Ba4Bi3 [I-43d] was studied in DFT (PBEsol), where its formation energy from the elements equals -0.94 eV atom⁻¹.
AlBNP [P3m1] was studied in DFT (PBE), where its formation energy from the elements equals -0.74 eV atom⁻¹.
LiNbO3-type magnesium metastannate (-1% [0001] uniaxial strain) was studied in PET-OMat-S (machine-learned potential), where its energy difference ΔE with respect to the unstrained lattice equals 0.656 meV atom⁻¹ and its uniaxial stress (tension positive) equals -1.891 GPa.
Experimentally, Ga0.75Al0.25N (alloy, P63mc) has a band gap of 3.95 eV (film, 106 nm, 300 K, spectroscopic ellipsometry). Within HSE06@PBE, ordered Ga₀.₇₅Al₀.₂₅N [Pm] (+1% biaxial strain parallel to (001)) is found to have a calculated lowest direct bandgap of 3.566 eV.
Within DFT (PBE), ordered Sn₀.₂Si₀.₈C [R3m] (pressure: 6 GPa) is found to have a lowest optical phonon frequency at Γ (imaginary shown as negative) of 98.74 1/cm.
ordered TiSi₀.₅Ge₀.₅ [C2/m] (+2% biaxial strain parallel to (001)) was studied in DFT (PBEsol), where its calculated bandgap equals 0.00 eV.
Within SCAN, ScV₂N₂Br [P6̄m2] is found to have a mean density of states in a window of roughly ±0.2 eV centred on EF of 0.700 states/eV per atom.
Within MACE-MPA-0 (machine-learned potential), AlB2-type ScB2 [P6/mmm] (-1.5% uniaxial strain along [1-100]) is found to have a lowest optical phonon frequency at Γ (imaginary shown as negative) of 371.8 1/cm.
Within DFT (PBEsol), La4C2N5 [C2/m] is found to have a calculated bandgap of 0.00 eV.
CO2 [P42/mnm] was studied in DFT (PBEsol), where its structural energy difference relative to the P6222 form equals 745.4 meV atom⁻¹.
MgZn₂Se₃ [Imm2] was studied in DFT (PBEsol), where its volumetric mass density equals 4.587 g cm⁻³, its average nearest-neighbor distance equals 2.462 Å, its lattice parameter a equals 4.048 Å, its b lattice parameter equals 12.18 Å, its lattice parameter c equals 5.756 Å and its average distance from the Se site to its 4 nearest neighbors equals 2.487 Å.
Within DFT (PBEsol), KNbO3 [Amm2] (-0.75% biaxial strain in the (100) plane) is found to have an energy difference ΔE with respect to the unstrained lattice of 1.485 meV atom⁻¹ and an average in-plane stress (tensile positive) of -1.987 GPa.
Ru₂Rh₃Co₃ [P3m1] (+3% biaxial strain parallel to (0001)) was studied in DFT (PBEsol), where its calculated bandgap equals 0.00 eV.
Within PBE+D3(BJ), CaMgAsI [Pmm2] (+2% biaxial strain parallel to (001)) is found to have an energy difference ΔE with respect to the unstrained lattice of 2.386 meV atom⁻¹ and an average in-plane stress (tensile positive) of 0.494 GPa.
AlInCO [R3m] (pressure: 20 GPa) was studied in rev-vdW-DF2, where its mean density of states in a window of roughly ±0.2 eV centred on EF equals 0.209 states/eV per atom.
BaEuZr₂O₆ [P4/mmm] was studied in PBE+U, where its maximum site-projected spin moment equals 6.740 Bohr magnetons.
Within PET-OMAD-S+D3(BJ) (machine-learned potential), InB₇N₈ [Amm2] is found to have a lowest optical phonon frequency at Γ (imaginary shown as negative) of -214.5 1/cm.
Within r2SCAN+D4, γ-GaSe [R3m] (+1.5% biaxial strain in the (0001) plane) is found to have a lowest optical phonon frequency at Γ (imaginary shown as negative) of 59.34 1/cm.
Experimentally, unstrained Tl2SnCl6 (Fm-3m) has a volume of 27.53 Å³/atom (diffraction). Within DFT (PBEsol), Tl₂SnCl₆ (thallium hexachlorostannate) [Fm3̄m] (-2.4% biaxial strain parallel to (001)) is found to have a volume of 26.1 Å3/atom.
CoNi2Fe [I-4m2] was studied in EAM (force field), where its B0 equals 160 GPa.
Within PET-OMAD-S+D3(BJ) (machine-learned potential), Al3P2Sb [P3m1] is found to have a formation energy from the elements of -0.29 eV atom⁻¹.
ordered Mg₀.₅Cd₀.₅S [P3m1] (pressure: 4 GPa) was studied in DFT (LDA), where its lattice parameter a equals 3.957 Å, its lattice parameter c equals 6.381 Å, its volumetric mass density equals 3.854 g cm⁻³, its average nearest-neighbor distance equals 2.397 Å, its min. Cd–1NN distance equals 2.443 Å and its first-shell Cd bond distance (max.) equals 2.452 Å.
Experimentally, unstrained MnPS3 (C2/m) has an ordered moment of 4.43 μB (for Mn, by neutron diffraction). MnPS₃ (manganese thiophosphate) [C2/m] (+2% biaxial strain parallel to (001)) was studied in rev-vdW-DF2, where its maximum site-projected spin moment equals 4.192 Bohr magnetons, its energy difference ΔE with respect to the unstrained lattice equals 6.022 meV atom⁻¹ and its average in-plane stress (tensile positive) equals 2.468 GPa.
LaPbAlTiO₆ [P4₂/mmc] (-3% biaxial strain parallel to (001)) was studied in mBJ, where its calculated bandgap equals 2.42 eV.
In the lab, Pt (Fm-3m) shows a C44 of 73.4 GPa (single crystal, 300 K, inelastic X-ray scattering). face-centered cubic platinum was studied in DFT (PBE), where its elastic constant C44 equals 63.62 GPa.
Within DFT (r2SCAN), ordered Ta₀.₅Nb₀.₅P [Imm2] is found to have a formation energy from the elements of -1.06 eV atom⁻¹.
BaZrTe₃ [P6₃/mmc] was studied in optB86b-vdW, where its mean density of states in a window of roughly ±0.2 eV centred on EF equals 0.395 states/eV per atom.
Within DFT (PBEsol), Ti₁₂Cd₂TlSn [P6̄m2] is found to have a formation energy from the elements of -0.10 eV atom⁻¹.
MoSnS3Se [P3m1] was studied in PBE+D3(BJ), where its volume equals 20.1 Å3/atom.
Na2Mn2PAs [P4mm] (spins alternating (100) planes) was studied in AM05, where its maximum site-projected spin moment equals 2.977 Bohr magnetons.
Na₂V₂O₃F₂ [C2/m] was studied in PBE+U, where its formation energy from the elements equals -2.47 eV atom⁻¹.
Pt₂SSe₂Te [Pm] (-3.6% biaxial strain parallel to (100)) was studied in PBE+D3(BJ), where its mean density of states in a window of roughly ±0.2 eV centred on EF equals 0.247 states/eV per atom, its energy difference ΔE with respect to the unstrained lattice equals 30.83 meV atom⁻¹ and its average in-plane stress (tensile positive) equals -6.536 GPa.